{"formula": "1T-niobium ditelluride", "sg": "P-3m1", "xc": "optB86b-vdW", "volume [Å³ per atom]": 26, "experiment": "NbTe2 (C2/m): volume 26.20 Å³/atom (diffraction)"}
{"formula": "HfZrC2", "sg": "R-3m", "xc": "optB88-vdW", "density of states within about 0.2 eV of the Fermi level [states/eV per atom]": 0.145}
{"formula": "10H-zinc sulfide", "case": "+2% biaxial strain in the (10-10) plane", "xc": "GGA-PBE", "lattice constant c [Å]": 32.08, "density [g/cm³]": 3.914, "mean distance to the nearest neighbour [Å]": 2.364, "shortest distance from S to its first shell of neighbours [Å]": 2.364, "longest distance from S to its first shell of neighbours [Å]": 2.392, "strain normal to the (10-10) plane [%]": -1.490, "experiment": "unstrained ZnS (phase not stated): density 4 g/cm³; unstrained ZnS (wurtzite 10H, P63mc): a = 3.824, c = 31.2 Å"}
{"formula": "Ge2 Hf1 Pt1", "sg": "Pmn2_1", "case": "+1% biaxial strain in the (001) plane", "xc": "r²SCAN", "density of states within about 0.2 eV of the Fermi level [states/eV per atom]": 0.350, "energy relative to the unstrained cell [meV/atom]": 1.955, "mean in-plane stress, positive in tension [GPa]": 1.827}
{"formula": "ScVC2", "sg": "R-3m", "xc": "PET-MAD-S 1.6 (machine-learned potential)", "volume [Å³ per atom]": 10}
{"formula": "Ag1 Bi1 Li6 O6", "sg": "R-3m", "xc": "revPBE+D3(BJ)", "mean electron effective mass [electron masses]": 0.33}
{"formula": "Ga4TeSeS2", "sg": "P3m1", "case": "-3.6% biaxial strain in the (0001) plane", "xc": "PBEsol0", "remark": "doubtful: the step to a band edge, which was taken from another method's bands, may not hold here", "theoretical smallest direct gap [eV]": 1.575}
{"formula": "Mn1 V3", "sg": "Cmmm", "case": "+1.2% uniaxial strain along [001]", "xc": "GGA-PBE", "volume [Å³ per atom]": 13}
{"formula": "Hf1 O8 Ti3", "sg": "Cm", "case": "-1% biaxial strain in the (100) plane", "xc": "GFN1-xTB (tight binding)", "remark": "doubtful", "mean electron effective mass [electron masses]": 2.80}
{"formula": "cubic BaFeO3", "sg": "Pm-3m", "case": "+1% biaxial strain in the (001) plane, other dimensions held", "xc": "MACE-MPA-0 (machine-learned potential)", "energy relative to the unstrained cell [meV/atom]": 2.311, "mean in-plane stress, positive in tension [GPa]": 2.754}
{"formula": "cubic diamond (carbon)", "case": "+0.75% biaxial strain in the (111) plane", "xc": "PET-OMat-S+D3(BJ) (machine-learned potential)", "energy relative to the unstrained cell [meV/atom]": 2.362, "mean in-plane stress, positive in tension [GPa]": 8.868}
{"formula": "As1 In2 P1", "sg": "P3m1", "xc": "GFN1-xTB (tight binding)", "bulk modulus [GPa]": 61}
{"formula": "Co1 Rh1", "sg": "R-3m", "case": "at 1.5 GPa", "xc": "MACE-MPA-0 (machine-learned potential)", "volume [Å³ per atom]": 13}
{"formula": "Fe6 Mn1 Pt1", "sg": "Cmmm", "case": "at 1.5 GPa", "xc": "GGA-PBE", "volume [Å³ per atom]": 12}
{"formula": "GaB4N5", "sg": "R3m", "xc": "PET-MAD-S 1.6 (machine-learned potential)", "elastic constant C44 [GPa]": 196.1, "Poisson's ratio (Hill average)": 0.188, "Vickers hardness (empirical estimate) [GPa]": 36.40, "longitudinal speed of sound in a polycrystal [km/s]": 11.94, "transverse speed of sound in a polycrystal [km/s]": 7.397, "elastic Debye temperature [K]": 1276}
{"formula": "Ge2 S1 Se1", "case": "two-dimensional crystal", "xc": "LDA", "ionization potential [eV]": 4.6}
{"formula": "B2 Co3 Zr1", "sg": "P6/mmm", "xc": "GGA-PBEsol", "lowest optical phonon at the zone centre (negative if imaginary) [cm⁻¹]": 148.6}
{"formula": "Cl6 Na1 Pb2 Rb1", "sg": "P4/mmm", "xc": "HSE", "theoretical smallest direct gap [eV]": 2.357}
{"formula": "H1 Si3", "sg": "P-3m1", "case": "-1% biaxial strain in the (0001) plane", "xc": "rev-vdW-DF2", "strain normal to the (0001) plane [%]": 0.628}
{"formula": "boron nitride", "sg": "Fmm2", "case": "+1.2% uniaxial strain along [100]", "xc": "GW (G0W0 from PBE)", "theoretical band gap [eV]": 5.0, "experiment": "unstrained BN (hexagonal, P63/mmc): band gap 5.95 eV"}
{"formula": "zirconium carbide", "sg": "Fm-3m", "case": "on the lattice of ZrN", "xc": "GGA-PBEsol", "Poisson's ratio (Hill average)": 0.237, "longitudinal speed of sound in a polycrystal [km/s]": 9.005, "transverse speed of sound in a polycrystal [km/s]": 5.284, "elastic Debye temperature [K]": 767.5, "experiment": "unstrained ZrC (Fm-3m): Poisson's ratio 0.191, longitudinal speed of sound 8.24 km/s (298 K); unstrained ZrC (NaCl type, Fm-3m): Debye temperature 649 K (calorimetric)"}
{"formula": "Al5 Co1", "sg": "R-3c", "case": "on the lattice of MoAl5", "xc": "r²SCAN", "density of states within about 0.4 eV of the Fermi level [states/eV per atom]": 0.621}
{"formula": "Al10 Mo1 W1", "sg": "P312", "case": "+0.75% uniaxial strain along [1-100]", "xc": "EAM (force field)", "energy relative to the unstrained cell [meV/atom]": 0.190, "uniaxial stress, positive in tension [GPa]": 0.463}
{"formula": "InAlNAs", "sg": "Pmm2", "xc": "GGA-PBEsol", "density [g/cm³]": 5.287, "mean distance to the nearest neighbour [Å]": 2.138, "lattice constant a [Å]": 3.429, "lattice constant b [Å]": 3.920, "lattice constant c [Å]": 5.391, "mean distance from the N site to its 4 nearest neighbours [Å]": 2.092}
{"formula": "β-rhenium tetrachloride", "case": "-1% uniaxial strain along [001]", "xc": "GGA-PBE", "theoretical band gap [eV]": 0.3}
{"formula": "Pb7 S4 Se3", "sg": "R-3m", "case": "R-3m order with 29% unlike pairs", "xc": "GGA-PBE", "theoretical band gap [eV]": 0.5}
{"formula": "MgCdHf2O6", "sg": "Pmn21", "xc": "GGA-PBEsol", "remark": "doubtful", "hole mass (harmonic mean over directions) [m_e]": 1.311}
{"formula": "S1 Se1 V1", "sg": "P-6m2", "case": "+1% biaxial strain in the (0001) plane", "xc": "GGA-PBE", "density of states within about 0.2 eV of the Fermi level [states/eV per atom]": 0.507, "spin polarisation near the Fermi level [%]": -31.30, "largest spin moment on one atom [μB]": 0.683}
{"formula": "matlockite-type lanthanum oxyiodide", "xc": "GGA-PBEsol", "remark": "doubtful: it relaxed to a cell whose proportions differ from the given one's by over 8%", "bulk modulus [GPa]": 26}
{"formula": "O4 Sn1 Zn3", "sg": "C2/m", "xc": "LDA", "hole mass (harmonic mean over directions) [m_e]": 1.104}
{"formula": "T-La2CuO4", "sg": "I4/mmm", "xc": "MACE-MPA-0 (machine-learned potential)", "volume [Å³ per atom]": 14, "experiment": "La2CuO4 (Cmce): volume 13.63 Å³/atom (diffraction)"}
{"formula": "delafossite copper scandium oxide", "sg": "R-3m", "case": "at 6 GPa", "xc": "MS2", "density of states within about 0.2 eV of the Fermi level [states/eV per atom]": 0.774}